{"formula": "beta-cristobalite silicon dioxide", "sg": "I-42d", "case": "under biaxial strain of +0.5% in the (001) plane", "expt.": "unstrained SiO2 (P3221): volume = 12.57 Å³/atom (diffraction)", "xc": "GGA-PBE", "mean atomic volume [Å^3/atom]": 15.8}
{"formula": "Hg3Pd7Ba2O14", "sg": "C2/m", "case": "uniaxially strained by +1.2% along [001]", "xc": "GGA-PBE", "computed VBM–CBM gap [eV]": 0.00}
{"formula": "ordered Mg0.25Cd0.125Zn0.625S", "sg": "R3m", "xc": "LAK", "effective mass of electrons [m_0]": 0.24}
{"formula": "LaAgNi", "sg": "P-6m2", "xc": "vdW-DF", "E_form [eV atom⁻¹]": -0.25}
{"formula": "B2 RhZr", "xc": "WC", "electronic DOS in a window of about ±0.2 eV centered on the Fermi energy [states/eV per atom]": 0.928, "avg. Fermi velocity v_F [10⁵ m/s]": 5.553}
{"formula": "HfZrO4", "sg": "C2/m", "case": "-0.5% biaxial strain in the (010) plane", "xc": "GGA-PBE", "maximum first-shell bond length around hafnium [Å]": 2.208, "lattice strain perpendicular to the (010) planes [%]": 0.460}
{"formula": "MoVN2", "sg": "P3m1", "case": "P3m1-type order, 19% pairs of dissimilar atoms", "xc": "GGA-PBEsol", "mean atomic volume [Å^3/atom]": 9.1}
{"formula": "YScIn2N4", "sg": "C2/m", "xc": "GGA-PBE", "unit cell dimension a [Å]": 10.83, "unit cell dimension b [Å]": 3.362, "unit-cell parameter c [Å]": 5.844, "ρ [g/cc]": 6.655, "mean nearest-neighbor separation [Å]": 2.316}